According to r2SCAN50+SOC, triclinic Sb3AsNb4O16 [No. 1] (remark: doubtful: the cell isn't fully relaxed) has a calculated direct band gap of 6.348 eV.
According to rev-vdW-DF2, orthorhombic CsRb2KH4 [No. 65] has a calculated direct band gap of 2.189 eV.
At the DFT-r2SCAN level, zinc-blende MgSe [No. 216] ((111) in-plane biaxial strain of +1.2%) shows a calculated direct band gap of 3.179 eV. As measured, unstrained MgSe (zinc blende, F-43m) has a band gap of 4.05 eV (300 K).
According to DFT-PBEsol, CsPbCl3 [I4/mcm] (on the lattice of CsPbBr3) has a calculated direct band gap of 2.275 eV.
At the HSE03 level, tetragonal Zn5SSe4 [No. 119] shows a calculated direct band gap of 2.359 eV. Measurements on ZnS0.2Se0.8 (P63mc) find a band gap of 2.84 eV (nanostructure, UV-vis absorption edge).
At the DD-r2SCANH level, R-Nb2O5 [No. 12] (+2% uniaxial strain parallel to [010]) shows a calculated direct band gap of 5.133 eV. Experiment gives unstrained Nb2O5 (orthorhombic T-phase, Pbam) a band gap of 3.42 eV (powder, UV-vis spectroscopy).
At the DD-RSH-CAM level, cubic NO2 [No. 204] (pressurized to 1 GPa) shows a calculated direct band gap of 7.660 eV.
According to DFT-PBEsol, CaIn2TiO6 [R3] has a calculated direct band gap of 2.773 eV.
At the DFT-HSE06 level, trigonal InAl5P6 [No. 156] shows a calculated direct band gap of 2.488 eV and a hole effective mass (harmonic mean over directions) of 0.402 mₑ.
According to rVV10, rhombohedral ZnS [No. 160] has a calculated direct band gap of 1.881 eV. Experimentally, ZnS (β, F-43m) has a band gap of 3.6 eV (0 K).
According to DFT-HSE06, rhombohedral Pb3MgGeTe5 [No. 160] (cell parameters taken from Pb3MgSnTe5) has a calculated direct band gap of 1.130 eV.
At the evGW0@r2SCAN level, trigonal MgZn3Se2Te2 [No. 156] (cell parameters taken from CdZn3Se2Te2) shows a calculated direct band gap of 1.803 eV.
At the WC level, hexagonal Na3Sr3AsSb2 [No. 189] (pressurized to 6 GPa) shows a calculated direct band gap of 0.986 eV.
At the DFT-HSE06 level, GaAl2N3 [P63mc] (at 4 GPa) shows a calculated direct band gap of 4.738 eV. Experimentally, GaAl2N3 (alloy, P63mc) has a band gap of 4.87 eV (film, optical transmittance and reflectance).
According to DD-r2SCANH, tetragonal ScInN2 [No. 141] has a calculated direct band gap of 2.800 eV.
At the M06-SX level, tetragonal BaAgSeF [No. 129] shows a calculated direct band gap of 2.402 eV.